{"compound": "InB2N3", "space_group": "P3m1", "method": "SevenNet-l3i5 (machine-learned potential)", "lowest optical-branch frequency at the BZ center (negative for an imaginary mode) [cm^-1]": 48.56}
{"compound": "wurtzite CdSe", "space_group": "P63mc", "system": "+1.12% shear strain between [1-100] and [0001]", "experiment": "CdSe (hexagonal, P63mc): thermal conductivity 6.9 W/(m K) (single crystal, along c, undoped); unstrained CdSe (P63mc): thermal conductivity 7.2 W/(m K) (polycrystal, 295 K, less the electrons' part, laser flash)", "method": "r²SCAN", "lowest optical-branch frequency at the BZ center (negative for an imaginary mode) [cm^-1]": 33.97, "lattice thermal conductivity (κ_xx + κ_yy + κ_zz)/3 at 300 K [W/(m·K)]": 7.450, "lattice thermal conductivity in the c direction at 300 K [W/(m·K)]": 7.636, "average lattice thermal conductivity of the isotopically pure crystal at 300 K [W/(m·K)]": 7.624}
{"compound": "LiSrP", "space_group": "P-6m2", "system": "-1.2% biaxial strain in the (11-20) plane", "method": "PBEsol", "lowest optical-branch frequency at the BZ center (negative for an imaginary mode) [cm^-1]": 135.6}
{"compound": "Sr6Te3S2Se", "space_group": "C2", "method": "r²SCAN", "average electronic part of the relative permittivity": 4.920, "static refractive index n(0) averaged over directions": 2.218}
{"compound": "YScSbAsO8", "space_group": "I-4m2", "method": "MACE-MPA-0 (machine-learned potential)", "elastic constant C44 [GPa]": 56.37, "maximum zone-centre vibrational frequency of the computational cell [cm^-1]": 862.3, "energy relative to the composition-weighted average of YScAs2O8 and YScSb2O8 in their I-4m2 forms [meV per atom]": -7.577, "Poisson's ratio (Hill)": 0.324, "isotropic aggregate V_P [km s⁻¹]": 6.762, "speed of sound (shear waves, polycrystal) [km s⁻¹]": 3.447}
{"compound": "Al2PSb", "space_group": "P3m1", "system": "at 2 GPa", "method": "SCAN", "atomic volume [Å^3/atom]": 24.0}
{"compound": "ZrVGe", "space_group": "P4/nmm", "method": "PET-OMat-S (machine-learned potential)", "maximum zone-centre vibrational frequency of the computational cell [cm^-1]": 291.7}
{"compound": "RbLiMgSe2", "space_group": "I-4m2", "method": "LDA", "atomic volume [Å^3/atom]": 24.2}
{"compound": "CuNiO2", "space_group": "C2/m", "system": "+1% biaxial strain in the (001) plane", "method": "r2SCAN+rVV10", "remark": "doubtful", "atomic volume [Å^3/atom]": 9.5}
{"compound": "Mo3Cu", "space_group": "Cmmm", "method": "AM05", "D(E) averaged from about 0.2 eV below to about 0.2 eV above E_F [states/eV per atom]": 0.590, "Fermi-surface average of v_F [10⁵ m/s]": 6.149}
{"compound": "CdZr2Au3", "space_group": "P4/mmm", "method": "PBEsol", "remark": "without LO-TO splitting", "top zone-centre optical mode [cm^-1]": 174}
{"compound": "PdP2", "space_group": "C2/c", "system": "-2.4% uniaxial strain along [001]", "method": "MACE-MPA-0 (machine-learned potential)", "elastic strain energy [meV per atom]": 8.920, "uniaxial normal stress (compression negative) [GPa]": -6.933}